Formula	Space group	Theory	Result	experiment
MnV5Te6	#162	r2SCAN	r2SCAN saturation magnetization μ_0M_s 0.08 T	-
HfPt3In5	#156	r2SCAN	mass density 11.34 g/cm3; crystal binding energy relative to isolated atoms 4.62 eV per atom; D(EF) 0.408 per eV per atom	-
CoRhGe	#62	r2SCAN	maximum magnetic moment on an individual atom 1.30 μB; saturation magnetization 0.45 T; unsigned degree of spin polarisation at EF 67 %; energy change from FM to the most stable non-FM ordering 12 meV per magnetic atom	-
AgZn5C3	#1	r2SCAN	calculated E_gap 0.00 eV	-
GaP3N6	#19	r2SCAN+rVV10	E_form -0.58 eV per atom	-
RbPO3	#160	r2SCAN	V/N 18.5 Å³ per atom	RbPO3 (P21/c): volume = 16.50 Å³/atom (diffraction)
VO2	C2/c	r2SCAN+U	V/N 11.9 Å³ per atom	VO2 (P21/c): volume = 9.79 Å³/atom (diffraction)
TiRu3B2	#156	r2SCAN	mass density 9.22 g/cm3; energy above the convex hull of competing phases 102 meV/atom; crystal binding energy relative to isolated atoms 6.45 eV per atom; D(EF) 0.52 per eV per atom	-
Sn4Se7	#5	vdW-DF3-opt2	magnetic moment per atom 0.00 Bohr magnetons per atom	-
Hf2B	#187	r2SCAN	mass density 12.69 g/cm3; energy above the convex hull of competing phases 4 meV/atom; crystal binding energy relative to isolated atoms 6.84 eV per atom; D(EF) 0.36 per eV per atom	-
CsCl-type TiCo	-	r2SCAN	maximum magnetic moment on an individual atom 1.40 μB; saturation magnetization 0.39 T; unsigned degree of spin polarisation at EF 66 %; energy change from FM to the most stable non-FM ordering 84 meV per magnetic atom	-
YMn2O4	#160	r2SCAN	V/N 12.7 Å³ per atom	-
Au5Ge2As3	#1	r2SCAN+rVV10	E_form -0.03 eV per atom	-
W4CrFePtCu	Pma2	r2SCAN	E_form -0.03 eV per atom	-
Ni9Sn	#83	r2SCAN	E_form 0.00 eV per atom	-
Ge2WSe7	#140	r2SCAN+rVV10	magnetic moment per atom 0.00 Bohr magnetons per atom	-